{"compound": "SrNbO2N", "space_group": "P4mm", "method": "r2SCAN meta-GGA", "net magnetization [μ_B/atom]": 0.0}
{"compound": "intermetallic Ti4Au3Cd5", "space_group": "P4/mmm", "method": "r²SCAN+rVV10", "crystallographic density Dx [g/cm3]": 10.09, "energy relative to competing phases [meV per atom]": 25, "E_coh [eV per atom]": 3.39, "DOS at EF [per eV per atom]": 0.36}
{"compound": "rubidium terbium chloride Rb3TbCl6", "space_group": "R3", "method": "r2SCAN meta-GGA", "remark": "without LO-TO splitting", "top zone-centre optical mode [cm^-1]": 265}
{"compound": "calcium titanium nitride CaTiN2", "space_group": "P4/nmm", "method": "r2SCAN meta-GGA", "crystallographic density Dx [g/cm3]": 3.58, "energy relative to competing phases [meV per atom]": -91, "E_coh [eV per atom]": 5.72}
{"compound": "intermetallic Th2Au", "space_group": "I4/mcm", "method": "DFT (PBEsol)", "logarithmically averaged phonon energy ħω_log [meV]": 7.7, "London penetration depth λL in the clean limit [nm]": 65, "clean-limit coherence length [nm]": 78, "spread of SC gap Δ(k) over the FS [%]": 23, "λ⟨ω²⟩ [meV²]": 60}
{"compound": "hafnium selenide HfSe2", "space_group": "R3m", "system": "spin polarisation off", "method": "r²SCAN+rVV10", "formation energy per atom [eV per atom]": -1.3}
{"compound": "scandium oxide Sc16O21", "space_group": "P-1", "method": "r²SCAN, of the electrons alone, at long wavelengths", "refractive index n": 2.771, "birefringence δ": 0.653}
{"compound": "intermetallic LiMg2In2", "space_group": "C2/m", "method": "r2SCAN meta-GGA", "formation energy per atom [eV per atom]": -0.2}
{"compound": "barium lead phosphide BaPb2P2", "space_group": "R3m", "method": "r2SCAN meta-GGA", "crystallographic density Dx [g/cm3]": 6.55, "E_coh [eV per atom]": 3.51}
{"compound": "SrCeN2", "space_group": "R-3m", "expt.": "volume 17.00 Å³/atom (diffraction)", "method": "r2SCAN meta-GGA", "cell volume per atom [A^3/atom]": 17}
{"compound": "tantalum beryllium boride TaBeB", "space_group": "I4_1md", "method": "r2SCAN meta-GGA", "Drude plasma frequency calculated with r2SCAN [eV]": 2.19, "line resistivity at 8 nm linewidth and 300 K (square cross-section, r2SCAN) [μΩ cm]": 76.5, "phonon-limited resistivity at 77 K from the Ziman formula (r2SCAN) [μΩ cm]": 0.99, "phonon-limited temperature coefficient of resistivity α (300 K) [% per K]": 0.46, "Drude relaxation time at 300 K (r2SCAN) [fs]": 98.2, "ratio of the largest to the smallest principal resistivity calculated with r2SCAN": 1.12}
{"compound": "Cs2NaSbCl6 double perovskite", "space_group": "Fm-3m", "method": "G0W0 with spin-orbit coupling", "calculated band gap [eV]": 5.1}